Computed values

Ag4AlF7 (space group C2/m) was studied in r²SCAN+rVV10, where its volume per atom equals 13 Å³/atom. F6MgPt (space group R-3) was studied in DFT (r2SCAN), where its mass density equals 5.65 g/cm³, its ΔE vs. competing phases equals -85 meV/atom and its E_coh per atom equals 4.01 eV/atom. olivine-type GeMg2S4 was studied in DFT (r2SCAN), where its mass density equals 2.87 g/cm³, its ΔE vs. competing phases equals -38 meV/atom and its E_coh per atom equals 3.90 eV/atom. Within DFT (r2SCAN), N4YZr3 (space group C2/m) is found to have a formation energy per atom of -1.9 eV/atom. Within r²SCAN+rVV10, As14CdCs4 (space group P2_1/c) is found to have an incompressibility of 15 GPa. Within DFT (r2SCAN), Co2ErIn (space group Pmma) (remark: 4f moments left out; the magnetic order is undecided) is found to have a maximum on-site magnetic moment of 1.89 μB, a saturation magnetization of 0.00 T, a magnitude of the spin polarization at the Fermi level of 0.00 % and an energy change from FM to the most stable non-FM ordering of -2 meV per magnetic atom. FeIn3Rh6 (space group P2_1/m) was studied in DFT (r2SCAN), where its net magnetic moment μ equals 0.0 μ_B/atom. Within r²SCAN+rVV10, Cd3MgSe4 (space group P-43m) is found to have an elongation of the Wulff shape of 1, a flatness of the minimum-surface-energy crystal shape of 1, a relative area of the most exposed facet family in the Wulff construction of 91 %, a Wulff-averaged surface energy of 0.52 J/m2, an energy of formation for a particle 5 nanometres in size of -0.787 eV/atom and an equilibrium crystal shape (ECS) sphericity Ψ of 0.925. VZn6 (space group Fm-3m) was studied in r²SCAN+rVV10, where its maximum on-site magnetic moment equals 1.49 μB, its saturation magnetization equals 0.17 T, its magnitude of the spin polarization at the Fermi level equals 76 % and its energy change from FM to the most stable non-FM ordering equals 63 meV per magnetic atom. Within hybrid DFT (HSE06), Ca2Na3O6Ta (space group Fddd) is found to have a volume per atom of 13 Å³/atom. Measurements on it find a volume of 12.81 Å³/atom (298 K, diffraction). Within r²SCAN+U, a neutral oxygen-site vacancy in FeGaLa2O6 (space group P2_1/c) (oxygen-rich environment) is found to have an energy of formation of 4.9 eV. Within HSE06 with spin-orbit coupling where it matters, averaged at 300 K, over all directions, Cu2CdSnTe2S2 (space group C2) (carriers: holes) is found to have an average hole effective mass (HSE06) of 0.73 m0. TaFeB (space group P-62m) (double counting: fixed, kelvin: 600) was studied in r²SCAN+DMFT at 600 K with a fixed double counting, where its smaller of the magnetic-ion shares of the valence and conduction band edge states in DMFT, taken as 0 when no gap exists or a wide band sets it equals 0.00 %. Within DFT (r2SCAN), the Ca8Mn3N8 (2 0 1) surface (space group C2/m) is found to have a surface formation energy of 0.8 J/m2. Within DFT (r2SCAN), CoSc (space group Pm-3m) is found to have a spin polarization of the current (negative for minority spin) of 0.00 %, a lowest plasma frequency ω_p along any direction of 3.52 eV, an intraband plasma frequency maximised over crystal directions of 3.52 eV, a resistivity–mean free path product of 20.7 10⁻¹⁶ Ω m², a ρ × λ (best axis) of 20.7 10⁻¹⁶ Ω m² and a (ρλ)_max (worst axis) of 20.7 10⁻¹⁶ Ω m². Er4Sb3 (space group I-43d) was studied in hybrid DFT (HSE06) (remark: 4f levels left out), where its calculated band-gap energy equals 0.0 eV. Within r²SCAN+rVV10, the Hf2OZr2 (1 1 1) surface (space group P4/mmm) is found to have a surface formation energy of 2.1 J/m2. Within r²SCAN, for its lowest face, N2YZr (space group R-3m) is found to have a surface formation energy per unit area of 1.35 J/m2 and a work function of 1.72 eV. Within DFT (r2SCAN), Sc3Ni4Ge4 (space group Immm) is found to have an elongation of the Wulff shape of 1.02, a flatness of the minimum-surface-energy crystal shape of 1.055, a relative area of the most exposed facet family in the Wulff construction of 52 %, a Wulff-averaged surface energy of 1.56 J/m2, an energy of formation for a particle 5 nanometres in size of -0.577 eV/atom and an equilibrium crystal shape (ECS) sphericity Ψ of 0.93. Within the study of doping limits (r²SCAN, against HSE06's band edges), MgZn3Te4 (space group I-42m) is found to have an E_C − E_F at the n-type doping limit of 0.33 eV, a p-type dopability limit above the valence band edge of -0.27 eV and a lower of the two doping limits, each measured into the gap from its band edge of -0.27 eV. Magnéli phase O11V6 was studied in DFT (r2SCAN), where its formation energy per atom equals -2.7 eV/atom. In experiments on it, the formation enthalpy is -4096.8 kJ/mol (298 K). Within DFT (r2SCAN), NTi4Zr (space group C2/c) is found to have a formation energy per atom of -0.7 eV/atom. Within DFT (r2SCAN), Cl as a dilute alloying solute in Ga2Hf5N3 (space group R-3m) is found to have a ΔH_sol(Cl on N site) of 1.40 eV, a heat of solution of chlorine on the nitrogen sublattice at the solubility limit of 3.96 eV and a relaxation volume of Cl on the N site of 11.3 Å^3. Cd8P32PtSi16Zn7 (space group I-4) was studied in DFT (r2SCAN), where its formation energy per atom equals -0.3 eV/atom.